Computed values

Pb2CdBr6 (P-31m), -1.5% uniaxial deformation along [11-20], cell otherwise fixed; DSH; calculated min. direct gap: 4.366 eV
Sr2SiS4 (P2_1/m); MS-B86bl; calculated min. direct gap: 3.668 eV; vs experiment: band gap 4.35 eV (monoclinic P21/m, powder, diffuse reflectance)
C2H8CaN2O4Te2 (P2_1/c), under 8 GPa pressure; HSE; calculated min. direct gap: 3.882 eV; orientationally averaged effective hole mass (harmonic average): 1.410 m0
cubic CsPbBr3; GW (G0W0 from LDA); calculated min. direct gap: 2.449 eV
GeS2 (P4_2/nmc), under 1 GPa pressure; PBEsol+D3(BJ) (remark: doubtful: it relaxed to a cell whose proportions differ from the given one's by over 8%); calculated min. direct gap: 1.089 eV
Nb2MoO8 (Cmm2), at 5 GPa; GLLB-SC; calculated min. direct gap: 3.258 eV
K2CeAg2S4 (C2/m); TPSS; calculated min. direct gap: 0.505 eV
C2N4O4Se3 (C2/c), lattice fixed to that of C2N4O4S3; HSE06+D3; calculated min. direct gap: 1.965 eV; orientationally averaged effective hole mass (harmonic average): 3.449 m0
GaVO4 (Cmcm), +1.5% uniaxial strain parallel to [100]; HSE; calculated min. direct gap: 4.915 eV; total energy per atom referenced to zero strain: 1.702 meV atom⁻¹; uniaxial stress (tension positive): 3.217 GPa
r-BN (R3m), at 4.5 GPa; BEEF-vdW; calculated min. direct gap: 4.883 eV; vs experiment: BN (hexagonal (h-BN), P63/mmc): smallest direct gap 6.4 eV (film, 300 K, photocurrent spectroscopy)
orthorhombic ZnSiN2; MS-B86bl; calculated min. direct gap: 3.845 eV
K2CdSnI6 (R3), (0001) in-plane biaxial strain of +2%, no out-of-plane cell relaxation; r²SCAN; calculated min. direct gap: 1.936 eV
HgZnSSe (P63mc); PBE0; calculated min. direct gap: 1.874 eV
MgCd2Sn2O5 (Cm); HSE; calculated min. direct gap: 2.251 eV
ordered In0.8Ga0.2N (I4/m), -0.8% uniaxial strain parallel to [100]; GGA-PBEsol; calculated min. direct gap: 0.989 eV; vs experiment: In0.8Ga0.2N (alloy, P63mc): band gap 0.98 eV (film, 10 K, photoluminescence)
BPH5Br (Cmc2_1); r²SCAN+D3(BJ); calculated min. direct gap: 5.342 eV